Calculated properties

formula & space group & case & measured & functional & calculated E_gap [eV] \\
\hline
Na2PbGeBr6 & R3 & at 3 GPa & - & HSE06 & 2.9 \\
Ca₂MnI₆ & P3̄1m, trigonal & - & - & HISS & 4.6 \\
Ca3MgRh4N4 & I4/mmm & - & - & HSEsol & 0.0 \\
Nb₂W₂C₃ & R3m, rhombohedral & - & - & r²SCAN & 0.0 \\
MoCuAl & Imma & - & - & HISS & 0.0 \\
TiPdSi & P6̄m2, hexagonal & with the lattice vectors of ScPdSi & - & LDA & 0.0 \\
ordered Mg₀.₂₅Zn₀.₇₅S & P4̄m2, tetragonal & - & Mg0.25Zn0.75S (alloy, P63mc): band gap 3.95 eV (film, 300 K, optical transmission) & N12-SX & 3.8 \\
Al2PSb & R3m & at 4 GPa & - & B1WC & 0.9 \\
CrRh2Sn & I4/mmm & +1% uniaxial strain along [110] & - & PBEsol+DMFT & 0.0 \\
LaCu₂Zn₃ & P6/mmm, hexagonal & - & - & PBEsol+SOC & 0.0 \\
BaZn3Si & R3m & on the lattice of BaAu3Si & - & HSE06 & 0.0 \\
Ca₂HgNSb & P4/mmm, tetragonal & - & - & PBEsol & 0.0 \\
IrNiCu₄ & P4/mmm, tetragonal & - & - & LDA & 0.0 \\
RbLi₂YCl₆ & R3̄, rhombohedral & [0001], [11̄00] shear strain component = +3.6% & - & TASK & 7.0 \\
PdPtAgGa & I4/mmm & - & - & HISS & 0.0 \\
BaCoIn₃ & Pm3̄m, cubic & - & - & PBEsol & 0.0 \\
BaAl₂S₄ & Cccm, orthorhombic & - & BaAl2S4 (cubic, Pa-3): band gap 4.1 eV & HSE06 & 4.8 \\
ordered Hf₀.₂₅Zr₀.₇₅IrAs & P4̄3m, cubic & - & - & r2SCAN0 & 1.8 \\
Pb₃S₂Te & P3̄m1, trigonal & - & - & HSE06 & 1.0 \\
RuO₄ & I4̄2m, tetragonal & - & - & HSE06+D3 & 3.8 \\
3R-NbS₂ & - & -1% (0001) biaxial strain & unstrained NbS2 (phase not stated): band gap 0 eV (a metal, no gap) & HSEsol & 0.0 \\
Rb₂ZrCl₂I₄ & C2/m, monoclinic & - & - & r2SCAN+SOC & 2.2 \\
cubic perovskite SrFeO₃ & Pm3̄m, cubic & -3% (110) biaxial strain & SrFeO3 (Pm-3m): band gap 0.0 eV (film, ellipsometry) & LDA+SOC & 0.0 \\
PtCo3Si4 & R3 & - & - & PBEsol & 0.0 \\
KBaP & F-43m & - & - & r²SCAN & 1.5 \\
Mg₃BN₃ & P4/mmm, tetragonal & -2.4% strain applied along the [001] axis & - & DD-r2SCANH & 1.6 \\
Mg₂Zn₄S₂Te₃Se & C2, monoclinic & - & - & r²SCAN & 1.7 \\
AsSeBr & R3m, rhombohedral & with the lattice vectors of SbSeBr & - & rev-vdW-DF2 & 0.9 \\
Ti₂IrSi₅ & C222, orthorhombic & - & - & PBEsol+DMFT & 0.0 \\
Sc₂ZrGaO & P4/mmm, tetragonal & - & - & SCAN+rVV10 & 0.0 \\
NaBiW₂O₈ & I4̄, tetragonal & - & NaBiW2O8 (alloy, I41/a): band gap 3.6 eV (10 K, optical transmission) & WC & 2.9 \\
LaRhPb₃ & I4mm, tetragonal & - & - & r2SCAN+rVV10+SOC & 0.0 \\